FeOCl (Pmmn): theory against experiment

Volume: calculated: DFT-LDA 13.23 Å³/atom; GGA-PBEsol 16.4 Å³/atom; r²SCAN+rVV10 16.15 Å³/atom; HSEsol 17.05 Å³/atom; rVV10 16.22 Å³/atom; r²SCAN+U 17.15 Å³/atom; HSE 18.45 Å³/atom; LAK 16.7 Å³/atom; PET-OMATPES (a learned potential that was trained on r²SCAN), at its own relaxed structure and not DFT's 16.96 Å³/atom; PBE0 18.44 Å³/atom; r²SCAN+D4 16.31 Å³/atom; BEEF-vdW 17.5 Å³/atom; GGA-PBE 18.53 Å³/atom; r²SCAN 16.88 Å³/atom | experiment: 16.47 Å³/atom (diffraction)
Formation energy: calculated: HSE -1.485 eV/atom; PBE0 -1.489 eV/atom; optB88-vdW -1.258 eV/atom; GGA-PBE -1.053 eV/atom; r²SCAN+U+rVV10 -1.421 eV/atom; r²SCAN0 -1.749 eV/atom; vdW-DF-cx -1.141 eV/atom; r²SCAN -1.425 eV/atom; GGA-PBEsol -1.05 eV/atom; r²SCANh -1.553 eV/atom; PBE+U -1.4 eV/atom; vdW-DF3-opt2 -1.198 eV/atom; rVV10 -1.198 eV/atom; DFT-LDA -1.15 eV/atom | experiment: -99.1 kcal/mol, or -1.43 eV/atom (formation enthalpy, 298 K); -407.1 kJ/mol, or -1.406 eV/atom (formation enthalpy, 298 K); -411 kJ/mol, or -1.42 eV/atom (formation enthalpy, powder, 298.15 K, HCl solution calorimetry)